[r²SCAN+rVV10] triclinic WMoS8 (space group P1): compression modulus = 27 GPa
[r²SCANh] orthorhombic Ta3N5 (space group Cmcm): heat of formation = -1.29 eV/atom; vs experimental value: formation enthalpy -849.8 kJ/mol (powder, high-temperature oxide melt drop solution calorimetry)